DFT results

| Crystal | Space group | Case | Functional | Remark | Result | lab value |
|---|---|---|---|---|---|---|
| ordered NiGe₀.₃₇₅Si₀.₆₂₅ | Pm | -0.75% isotropic strain within the (001) plane | PBEsol | - | cell volume per atom 12.2 Å^3/atom | - |
| CuNiTi₂ | P2₁/m | - | LDA | without LO-TO splitting | ω_max(Γ) 325 cm^-1 | - |
| Al₅CuNiPt₂ | P3m1 | uniaxial [0001] strain of -1.5% | PBEsol | - | D(E) averaged from about 0.2 eV below to about 0.2 eV above EF 0.513 states/eV per atom; axial stress under uniaxial loading (tensile positive) -0.276 GPa | - |
| Cs2BiVO4 | C2 | - | PET-OMat-S+D3(BJ) (machine-learned potential) | - | Hill shear modulus 12.38 GPa; Young's modulus (Voigt–Reuss–Hill average) 31.52 GPa; polycrystalline Poisson's ratio ν (Hill average) 0.273; polycrystalline longitudinal sound velocity 2.786 km s⁻¹; polycrystalline shear wave velocity 1.556 km s⁻¹; θD from the mean sound velocity 178.9 K | - |
| BiBa₂ScO₆ | P4/mmm | +4.5% isotropic strain within the (001) plane | PBEsol | - | lattice parameter a 4.400 Å; unit cell dimension c 8.211 Å; theoretical density 6.525 g/cm^3; ⟨dNN⟩ 2.277 Å; shortest O nearest-neighbour distance 2.042 Å; maximum first-shell O–neighbour separation r_max 2.200 Å | - |
| TiSnPb₂O₆ | R3m | - | MACE-MPA-0 (machine-learned potential) | - | lowest zone-center optical phonon frequency (negative if imaginary) -99.06 cm^-1 | - |
| RuCdP₂ | R3m | - | SevenNet-0 (machine-learned potential) | doubtful: it relaxed to a cell whose proportions differ from the given one's by over 8% | lowest zone-center optical phonon frequency (negative if imaginary) -93.59 cm^-1 | - |
| AuLiS | P6₃/mmc | - | BLYP | - | calculated electronic band gap 0.00 eV | - |
| SbAsF6 | Pm | +5.4% shear strain between [100] and [010] | HSE06+D3(BJ) | - | calculated electronic band gap 5.99 eV | - |
| RhMnGe | P6̄2m | - | PBEsol | - | lattice parameter a 6.478 Å; unit cell dimension c 3.553 Å; theoretical density 8.891 g/cm^3; ⟨dNN⟩ 2.506 Å; shortest Rh nearest-neighbour distance 2.438 Å; maximum first-shell Rh–neighbour separation r_max 2.442 Å | a = 6.55, c = 3.56 Å (C22 type) |
| K2AgCrF6 | Fm-3m | - | PBE+U | - | cell volume per atom 16.4 Å^3/atom | - |
| ordered Hf₀.₅Zr₀.₅O₂ | P4̄m2 | uniaxial [001] strain of -0.5% | PBE | - | cell volume per atom 11.3 Å^3/atom | - |
| SbTe | P6₃/mmc | - | LDA | - | ⟨vF⟩ 5.261 10⁵ m/s; structural energy difference relative to the P3̄m1 form 350.2 meV atom⁻¹ | - |
| NbAs | P6̄m2 | - | PBE | - | cell volume per atom 17.8 Å^3/atom | NbAs (I41md): volume = 17.39 Å³/atom (diffraction) |
| ordered Ga₀.₆₂₅Al₀.₃₇₅N | Cm | -1.2% isotropic strain within the (001) plane | LDA | - | electron effective mass 0.23 m_0 | - |
| cubic TiSrO₃ | Pm3̄m | -4.5% isotropic strain within the (111) plane | r²SCAN | - | lattice parameter a 3.833 Å; theoretical density 5.433 g/cm^3; ⟨dNN⟩ 2.061 Å; shortest Sr nearest-neighbour distance 2.638 Å; maximum first-shell Sr–neighbour separation r_max 2.780 Å; strain perpendicular to the (111) plane 3.113 % | unstrained TiSrO3 (Pm-3m): density = 5.13 g/cm³ (synthetic); unstrained TiSrO3 (cubic perovskite, Pm-3m): a = 3.9 Å (ceramic, 298 K, powder XRD) |
| NbSrSbS₆ | P312 | uniaxial [0001] strain of -3% | MACE-MPA-0 (machine-learned potential) | - | cell volume per atom 25.6 Å^3/atom | - |
| FeCo2Ni | Cmmm | - | MACE-MPA-0 (machine-learned potential) | - | formation energy 0.03 eV per atom | - |
| FeCl₂ | - | ultrathin sheet, keeping the MgCl₂ lattice | PBEsol | - | net spin moment 1.33 μ_B/atom | - |
| NbTa₂CN₂ | Pm | - | PBEsol | - | cell volume per atom 11.5 Å^3/atom | - |
| ordered Hf₀.₇₅Ti₀.₂₅SSe | P3m1 | - | PET-MAD-S 1.6+D3(BJ) (machine-learned potential) | - | elastic tensor component C44 8.24 GPa | - |
| CdCoO2 | P-4m2 | - | LDA | not the ground state; without LO-TO splitting | ω_max(Γ) 501 cm^-1 | - |
| Cd4Se2STe | Pmm2 | +1.5% uniaxial strain along [100] | HSE06@PBE | - | calculated electronic band gap 1.16 eV | - |
| ordered W₀.₅Mo₀.₅Se₂ | - | ultrathin sheet, in-plane εxx = εyy = +4% | Stillinger-Weber (force field) | - | lowest zone-center optical phonon frequency (negative if imaginary) 119.4 cm^-1 | - |
| In₂ScYN₄ | Pmm2 | under uniaxial strain of +1.6% in the [100] direction, other dimensions fixed | PBE | - | hole effective mass (harmonic mean over directions) 0.722 m_0; E_strain 3.167 meV atom⁻¹; axial stress under uniaxial loading (tensile positive) 5.077 GPa | - |
| ZrTaCN | P4/mmm | - | PET-MAD-S 1.6 (machine-learned potential) | - | lowest zone-center optical phonon frequency (negative if imaginary) 137.9 cm^-1 | - |
| H₂SnMoO₆ | R3̄ | - | PBE | - | calculated electronic band gap 1.66 eV | - |
| Al5GaAs4Sb2 | P1 | +1% biaxial strain in the (100) plane | PBE | - | lattice parameter a 7.210 Å; length of lattice vector b 7.296 Å; unit cell dimension c 7.296 Å; theoretical density 3.977 g/cm^3; ⟨dNN⟩ 2.524 Å; shortest As nearest-neighbour distance 2.493 Å | - |
| HgMg3S4 | P3m1 | - | GLLB-SC | - | hole effective mass (harmonic mean over directions) 0.573 m_0 | - |
| Ca2TiTaO6 | P4/mmm | - | MACE-MPA-0 (machine-learned potential) | - | lowest zone-center optical phonon frequency (negative if imaginary) -84.34 cm^-1 | - |
| InBNP | Amm2 | - | r2SCAN+rVV10 | - | theoretical density 4.179 g/cm^3; ⟨dNN⟩ 1.902 Å; lattice parameter a 5.694 Å; length of lattice vector b 3.289 Å; unit cell dimension c 21.72 Å; average distance from the In site to its first coordination shell 2.016 Å | - |
| Ti₃Lu₄O₁₂ | R3̄ | -3% isotropic strain within the (0001) plane | r²SCAN | doubtful | electron effective mass 1.99 m_0 | - |